Cd2Ga2Sn3 (space group #1)
functional: DFT (PBEsol)
mean atomic volume: 23.6 Å³ per atom

Cu4Si (space group #87), -0.5% uniaxial strain parallel to [110]
functional: PET-OMat-S (machine-learned potential)
mean atomic volume: 11.9 Å³ per atom

AuF6V (space group #148)
functional: DFT (r2SCAN)
mean atomic volume: 13.7 Å³ per atom

HfTiV2N4 (space group Pmm2), -1.6% uniaxial strain along [001]
functional: DFT (r2SCAN)
mean atomic volume: 9.6 Å³ per atom

inverse perovskite GeOSr3 (space group #62)
functional: DFT (PBEsol)
mean atomic volume: 25.3 Å³ per atom
measured: volume 25.73 Å³/atom (diffraction)

FeIr2Nb3Ti6 (space group #65)
functional: DFT (PBEsol)
mean atomic volume: 15.3 Å³ per atom

HfPtO4 (space group Cmmm), started as P2/m
functional: r2SCAN+D3(BJ)
mean atomic volume: 11.6 Å³ per atom

AgAuBa2In (space group #44), -1.2% uniaxial strain parallel to [010]
functional: DFT (PBEsol)
mean atomic volume: 29.6 Å³ per atom

PtS7Sn3Te (space group #160), +3% uniaxial strain parallel to [0001]
functional: DFT (PBEsol)
mean atomic volume: 24.2 Å³ per atom

MnTa11 (space group #65)
functional: N12
mean atomic volume: 17.1 Å³ per atom

AgCo3Cu2 (space group #156)
functional: MACE-MPA-0 (machine-learned potential)
mean atomic volume: 12.6 Å³ per atom

GeNiSi (space group #62)
functional: DFT (r2SCAN)
mean atomic volume: 14.1 Å³ per atom

Mn2Ni3 (space group R-3m)
functional: PET-OMat-S (machine-learned potential)
mean atomic volume: 10.7 Å³ per atom

AgCuGa3Ni3 (space group #25), biaxial ε∥ = +1.5%, (100) plane
functional: PET-MAD-S 1.6 (machine-learned potential)
mean atomic volume: 13.2 Å³ per atom

In3SSe2 (space group #71)
functional: DFT (r2SCAN)
mean atomic volume: 24.4 Å³ per atom

Mg2PbSn2Te5 (space group #107), +1% uniaxial strain parallel to [110]
functional: DFT (PBEsol)
mean atomic volume: 30.0 Å³ per atom

CO2 phase III, at a pressure of 4 GPa
functional: rev-vdW-DF2
mean atomic volume: 11.7 Å³ per atom
measured: CO2 (Pa-3) at ambient pressure: volume 14.82 Å³/atom (150 K, diffraction)

Al2GaIn5N2P6 (space group #8)
functional: GFN1-xTB (tight binding)
mean atomic volume: 22.2 Å³ per atom

C5H5BO4 (space group #14), biaxial ε∥ = +1.2%, (001) plane
functional: r2SCAN+D3(BJ)-ATM
mean atomic volume: 9.8 Å³ per atom
measured: unstrained C5H5BO4 (P21/c): volume 9.85 Å³/atom (100 K, diffraction)

Co4PtPd2Ni3 (space group P4mm), at 5 GPa
functional: PET-OMat-S (machine-learned potential)
mean atomic volume: 12.0 Å³ per atom

CoIr2Mo (space group #40), +2% uniaxial strain parallel to [100]
functional: PET-OMat-S (machine-learned potential)
mean atomic volume: 13.9 Å³ per atom

Co4In3Li (space group #123)
functional: DFT (r2SCAN)
mean atomic volume: 14.3 Å³ per atom

As2In5N3 (space group #160)
functional: DFT (r2SCAN)
mean atomic volume: 20.1 Å³ per atom

BaCd2K2Te4 (space group #12)
functional: hybrid DFT (HSE06)
mean atomic volume: 40.0 Å³ per atom